MgTeO4 (Cmcm); PBEsol; cell volume per atom: 13.3 Å^3/atom
ordered Ba0.25Sr0.75F2 (R-3m), biaxial ε_∥ = -1%, (0001) plane; PBEsol (remark: doubtful); reciprocal of the direction-averaged inverse hole effective mass: 2.801 m_e
PdCu5Sn2 (Pm); PBEsol; formation energy: -0.14 eV/atom
PbGe7 (Pmm2); r²SCAN; cell volume per atom: 24.9 Å^3/atom
IrPt7Si8 (Pm); PBEsol (remark: doubtful: it includes the strain energy of another functional's geometry); formation energy: -0.74 eV/atom
LaGe3 (Pm-3m); LDA (remark: doubtful); mean Fermi velocity ⟨v_F⟩: 6.035 10⁵ m/s
alpha-tin (Fd-3m), biaxial ε_∥ = +1%, (001) plane; GFN1-xTB (tight binding); strain energy: 1.286 meV/atom; average in-plane stress (tensile positive): 0.570 GPa
CsCl-type SiRu (Pm-3m); r²SCAN; density of electronic states g(E) within roughly 0.2 eV on either side of the Fermi level: 0.107 states/eV per atom
Ga3PAs2 (Cm), ε_[010] = -1%, uniaxial; PBE; softest optical mode frequency at q = 0 (negative if unstable): 64.92 cm-1
Ga2AlP2As (P3m1); PBE; cell parameter a: 3.948 Å; c-axis lattice parameter: 9.676 Å; calculated density: 3.856 g/cc; ⟨d_NN⟩: 2.401 Å
SrZrC2I2 (Cm), (001) in-plane biaxial strain of +2.4%, no out-of-plane cell relaxation; PBE+D3(BJ); density of electronic states g(E) within roughly 0.2 eV on either side of the Fermi level: 0.335 states/eV per atom; strain energy: 7.699 meV/atom; average in-plane stress (tensile positive): 2.118 GPa
LiIn (R-3m); PBEsol+SOC; formation energy: -0.20 eV/atom
WMoS2Se2 (P-6m2), -0.5% biaxial strain in the (0001) plane; PBE+D3(BJ); lattice strain perpendicular to the (0001) planes: 0.183 %
CuCl2, sheet, +0.5% biaxial strain in its plane; PBE; E_vac − E_CBM: 6.38 eV
WMoS2Te2 (P3m1), shear strain of +2.25% between the [1-100] and [0001] directions; PET-OMat-S+D3(BJ) (machine-learned potential); strain energy: 0.607 meV/atom; stress in shear: 0.426 GPa
ordered InP0.6As0.4 (I-4m2); PET-OMat-S (machine-learned potential); cell volume per atom: 27.7 Å^3/atom
Cs2MnS2 (Ibam), ε_[001] = +2%, uniaxial; PBE; calculated bandgap: 1.25 eV
NaO (P-62m); PBEsol; calculated minimum direct band gap: 2.273 eV
Mo3VS8 (P-6m2); PBE; density of electronic states g(E) within roughly 0.4 eV on either side of the Fermi level: 0.161 states/eV per atom; spin polarization near E_F: -19.57 %; largest single-site spin moment (m_max): 0.602 μ_B
Mg2Co3Ni3C2 (P-4m2), (001) in-plane biaxial strain of +3%, no out-of-plane cell relaxation; LDA; calculated bandgap: 0.00 eV
ZrMoS4 (P-6m2), -2.4% biaxial strain in the (0001) plane; PBE+D3(BJ); cell parameter a: 3.257 Å; c-axis lattice parameter: 12.12 Å; calculated density: 4.702 g/cc; ⟨d_NN⟩: 2.465 Å; shortest Zr–X distance (X in the first shell): 2.507 Å; distance from Zr to its farthest first-shell neighbor: 2.507 Å
Fe2CoNi (P4/mmm), biaxial ε_∥ = -1%, (001) plane; PET-OMat-S (machine-learned potential); strain energy: 1.316 meV/atom; average in-plane stress (tensile positive): -1.732 GPa
C15 ZrMo2, biaxial ε_∥ = -0.8%, (001) plane; EAM (force field); cell volume per atom: 17.9 Å^3/atom [observed: unstrained ZrMo2 (Fd-3m): volume 18.36 Å³/atom (diffraction)]
BiSbTe3, sheet; PBE; E_vac − E_CBM: 4.41 eV
Sb2OTe2 (P4/nmm); PBE+D3(BJ); calculated density: 6.650 g/cc; ⟨d_NN⟩: 2.647 Å; cell parameter a: 4.112 Å; c-axis lattice parameter: 15.20 Å; average distance from the Te site to the atoms in its nearest-neighbour shell: 2.932 Å
cubic indium phosphide (F-43m), biaxial ε_∥ = +1%, (001) plane; GFN1-xTB (tight binding) (remark: without LO-TO splitting); highest Γ-point phonon frequency: 329 cm-1 [observed: unstrained InP (zinc blende (B3), F-43m): highest zone-centre phonon 306.9 cm⁻¹ (confocal micro-Raman)]
SbNbC2 (R3m); LDA; reciprocal of the direction-averaged inverse hole effective mass: 0.497 m_e
CrCdSTe (P3m1), [1-100] axis strained by +1%, remaining dimensions unchanged; PBEsol; density of electronic states g(E) within roughly 0.2 eV on either side of the Fermi level: 0.548 states/eV per atom; mean Fermi velocity ⟨v_F⟩: 3.490 10⁵ m/s; spin polarization near E_F: 2.46 %; largest single-site spin moment (m_max): 3.207 μ_B; strain energy: 0.464 meV/atom; axial stress under uniaxial loading (tensile positive): 0.863 GPa
Ba2LaRuO6 (P-1), ε_[100] = +2%, uniaxial; WC; largest single-site spin moment (m_max): 1.861 μ_B [observed: unstrained Ba2LaRuO6 (P-1): ordered moment 1.96 μB (powder, for Ru, neutron diffraction)]
defect chalcopyrite cadmium gallium selenide, biaxial ε_∥ = -0.75%, (110) plane; PBE; cell volume per atom: 26.7 Å^3/atom [observed: unstrained CdGa2Se4 (I-4): volume 25.28 Å³/atom (diffraction)]
KSnSb (P6_3mc); PET-OMAD-S (machine-learned potential) (remark: without LO-TO splitting); highest Γ-point phonon frequency: 169 cm-1
ordered Mg0.5Zn0.5O (P3m1), biaxial ε_∥ = +1%, (0001) plane; PBEsol; calculated minimum direct band gap: 1.686 eV [observed: Mg0.5Zn0.5O (alloy, P63mc): band gap 4.5 eV (film)]